We ran r2SCAN+rVV10, without spin-orbit coupling, averaged at 300 K, over all directions on Tl₂TeS₄ [C2/m, #12] and found that its average effective mass of holes is 0.48 mₑ.

We ran r2SCAN+rVV10 on Sr2Zn2As3 [C2/m] and found that its formation energy per atom is -0.96 eV atom⁻¹.

When Zn₃Rb₄F₁₀ [I4/mmm, #139] is calculated with r2SCAN+rVV10, the formation energy per atom is -2.88 eV atom⁻¹.

We ran B3LYP on Zn₂₄Ca₇GeO₃₂ [P1, #1] (spin-restricted) and found that its ρ_calc is 4.70 g/cc.

When Mo₃La₂O₁₂ [C2/c, #15] is calculated with r2SCAN, the magnetization M is 0.00 μB/atom.

We ran r2SCAN on the Fe₉Lu₂Er(112̄6) surface [R3̄m, #166] and found that its surface formation energy is 1.89 J/m2.

We ran r2SCANh on ordered Hf₀.₈₇₅Zr₀.₁₂₅C₂N₄ [C2, #5] and found that its computed band-gap energy (incl. SOC) is 3.73 eV, its ρ_calc is 3.64 g/cc and its signed distance to the hull of all other phases (positive above) is 33 meV atom⁻¹.

We ran r2SCAN+rVV10 on CdI2-type VI₂ and found that its rigidity modulus is 12 GPa and its E is 31 GPa.

We ran r2SCAN on Cr₄Zr₂Si₅ [Ibam, #72] and found that its volume is 14.1 Å^3/atom. In the lab, it shows a volume of 13.99 Å³/atom (diffraction).

When Rb₂SiAs₂ [Ibam, #72] is calculated with r2SCAN, the bulk modulus K is 21 GPa.

When the Sc₃Te(112) surface [Cmcm, #63] is calculated with PBEsol, the E_vac − E_F is 3.46 eV.

When AlPdBa [Pbcm, #57] is calculated with r2SCAN, the rigidity modulus is 17 GPa and the E is 45 GPa.

When Au₂BaS₂ [I4₁/amd, #141] is calculated with HSE06, the computed energy band gap is 2.46 eV. In the lab, it shows an optical gap of 2.49 eV (at an unstated temperature).

When Ga₄CdSb₄S [R3m, #160] is calculated with r2SCAN, the ρ_calc is 5.36 g/cc, the signed distance to the hull of all other phases (positive above) is 8 meV atom⁻¹ and the cohesive energy per atom is 2.90 eV atom⁻¹.

We ran r2SCAN on TaCu₃S₄ [I4̄2m, #121] and found that its bulk modulus K is 85 GPa.

We ran r2SCAN on IrPa₃Li₁₂Se₁₆ [P1, #1] and found that its volume is 21.4 Å^3/atom.

We ran r2SCAN on CdZr(AsO4)2 [I-4m2] and found that its rigidity modulus is 62 GPa and its E is 165 GPa.

We ran r2SCAN+rVV10 on Sr2MgUO6 [P21/c] and found that its ρ_calc is 6.50 g/cc, its signed distance to the hull of all other phases (positive above) is -2 meV atom⁻¹ and its cohesive energy per atom is 6.24 eV atom⁻¹.

When LaYMg6 [R-3m] is calculated with r2SCAN, the formation energy per atom is -0.12 eV atom⁻¹.

We ran r2SCAN+rVV10 on the Si₂H₂S₃(110) surface [P4̄2₁c, #114] and found that its surface formation energy is 0.14 J/m2.

We ran r2SCAN+rVV10 on Ga₃NiCa₄ [Pmm2, #25] and found that its rigidity modulus is 23 GPa and its E is 57 GPa.

When Hf₄YN₄ [I4/m, #87] is calculated with r2SCAN, the bulk modulus K is 215 GPa.

We ran r2SCAN+rVV10, against HSE06's band edges on interstitial H in PbSnTe2 [R-3m] and found that its depth of the deepest CTL from the closest band edge is 0.31 eV, its donor ionisation energy (E_C − E_D) is 0.31 eV, its acceptor level above the VBM is 0.35 eV and its E_f(H_i⁺, E_F = E_VBM) is 1.57 eV.

We ran evGW0 from r2SCAN on AlGeTe [R3̄m, #166] and found that its E_g^dir (evGW₀) is 1.49 eV.

We ran r2SCAN on Mo₈Ta [I4/mmm, #139] and found that its ρ_calc is 11.02 g/cc, its signed distance to the hull of all other phases (positive above) is 3 meV atom⁻¹, its cohesive energy per atom is 5.95 eV atom⁻¹ and its DOS(E_F) is 0.44 per eV per atom.

We ran r2SCAN+rVV10 on C6H6ON2S2 [P21] and found that its ρ_calc is 1.64 g/cc, its signed distance to the hull of all other phases (positive above) is 271 meV atom⁻¹ and its cohesive energy per atom is 4.70 eV atom⁻¹.

When PbGeS₂ [Pmn2₁, #31] is calculated with r2SCAN+rVV10, the volume is 23.5 Å^3/atom.

When the γ-WO₃(001) surface is calculated with r2SCAN+rVV10, the surface formation energy is 0.64 J/m2.

When the Tm₃N₂(101̄3) surface [P3̄m1, #164] is calculated with r2SCAN+rVV10, the surface formation energy is 1.52 J/m2.

We ran r2SCAN on the SnSc₃B(310) surface [Pm3̄m, #221] and found that its E_vac − E_F is 3.31 eV.

When a dilute solid solution of palladium in monoclinic Nb₆C₅ is calculated with r2SCAN, the solution energy of Pd on the C site is 3.25 eV, the E_sol(Pd_C) at the solubility limit is 3.76 eV and the misfit volume of substitutional palladium on the carbon sublattice is 11.9 Å^3.

We ran r2SCAN on Sc₅Sb₃S [P6₃/mcm, #193] and found that its computed energy band gap is 0.00 eV.